Tl2TeI6 [P21/c]
functional: DFT-HSE06
calculated direct band gap: 2.16 eV
experiment: optical gap = 1.47 eV (optical)

BiAl2Se4 [P4/nnc]
functional: DFT-HSE06
calculated direct band gap: 3.06 eV
bandgap calculated with spin–orbit coupling (SOC): 2.13 eV

ordered CdTe0.25S0.75 [I-42m]
functional: DFT-HSE06
calculated direct band gap: 1.82 eV

Ca3(BO3)P [P63/mmc]
functional: DFT-HSE06
calculated direct band gap: 3.30 eV

ordered In0.25Al0.75N [Cm]
functional: DFT-HSE06
calculated direct band gap: 3.57 eV
density: 4.52 g cm⁻³
decomposition energy (negative if stable): 102 meV/atom

LiTa3O8 [C2/c]
functional: DFT-HSE06
calculated direct band gap: 5.08 eV

Ge2Te3 [P-1]
functional: DFT-HSE06
calculated direct band gap: 1.30 eV

anti-Ruddlesden–Popper Ca4As2O
functional: DFT-HSE06
calculated direct band gap: 2.20 eV

LiTlNiF6 [P42nm]
functional: r2SCAN+U
calculated direct band gap: 2.91 eV

Cs2Te2 [Pbam]
functional: HSEsol
calculated direct band gap: 1.89 eV
bandgap calculated with spin–orbit coupling (SOC): 1.70 eV
density: 5.01 g cm⁻³
decomposition energy (negative if stable): -28 meV/atom

ordered ZnSiAs1.5P0.5 [C2]
functional: DFT-HSE06
calculated direct band gap: 1.77 eV
bandgap calculated with spin–orbit coupling (SOC): 1.72 eV

Sr7W4O19 [C2/m]
functional: DFT-HSE06
calculated direct band gap: 4.24 eV

Ca2Al2Se5 [P-3m1]
functional: DFT-HSE06
calculated direct band gap: 1.69 eV

Ba2Hf7O16 [R-3]
functional: DFT-HSE06
calculated direct band gap: 5.93 eV

inverse spinel Mg2SnO4 [Imma]
functional: DFT-HSE06
calculated direct band gap: 4.53 eV
density: 4.77 g cm⁻³
decomposition energy (negative if stable): 10 meV/atom
experiment: Mg2SnO4 (Fd-3m): density = 4.74 g/cm³

Sc3NSe3 [Pnma]
functional: DFT-HSE06
calculated direct band gap: 1.80 eV
bandgap calculated with spin–orbit coupling (SOC): 1.69 eV
density: 4.61 g cm⁻³
decomposition energy (negative if stable): 104 meV/atom

CuAlTe2 [I-42d]
functional: DFT-HSE06
calculated direct band gap: 2.21 eV
bandgap calculated with spin–orbit coupling (SOC): 1.99 eV
experiment: band gap = 2.06 eV (approximate), band gap = 2.06 eV

KFe2As2 [I4/mmm]
functional: DFT-r2SCAN
calculated direct band gap: 0.38 eV

Rb2PdTe2 [Immm]
functional: DFT-HSE06
calculated direct band gap: 2.02 eV

In4Sb2S9 [P-3c1]
functional: DFT-HSE06
calculated direct band gap: 1.54 eV
bandgap calculated with spin–orbit coupling (SOC): 1.42 eV

scheelite-type hafnium germanate
functional: DFT-HSE06
calculated direct band gap: 6.36 eV
bandgap calculated with spin–orbit coupling (SOC): 6.20 eV

neodymium(III) carbodiimide [C2/m]
functional: DFT-HSE06
remark: 4f levels left out
calculated direct band gap: 3.70 eV
bandgap calculated with spin–orbit coupling (SOC): 3.56 eV

TaVO4 [I41md]
functional: r2SCAN+U
calculated direct band gap: 1.36 eV

zircon dysprosium orthovanadate
functional: DFT-HSE06
remark: 4f levels left out
calculated direct band gap: 4.49 eV
experiment: band gap = 3.65 eV (powder, diffuse reflectance)

SrCaSn [Pnma]
functional: DFT-HSE06
calculated direct band gap: 0.68 eV

zinc-blende MgSe [F-43m]
functional: DFT-HSE06
calculated direct band gap: 3.67 eV
experiment: band gap = 4.05 eV (zinc blende, 300 K)

β-indium(II) selenide
functional: DFT-HSE06
calculated direct band gap: 1.07 eV
experiment: band gap = 1.34 eV (as the energy of the lowest free exciton, at 17 K, by optical absorption, on a single crystal)

BaPd2S3 [P21/m]
functional: r2SCAN+rVV10
calculated direct band gap: 1.11 eV

AlSe [R3m]
functional: DFT-HSE06
calculated direct band gap: 2.94 eV

GaCrO3 [R-3]
functional: r2SCAN+U
calculated direct band gap: 3.62 eV

K2PdO2 [Immm]
functional: DFT-r2SCAN
calculated direct band gap: 1.97 eV

AgCuAl2S4 [I-42m]
functional: DFT-HSE06
calculated direct band gap: 2.53 eV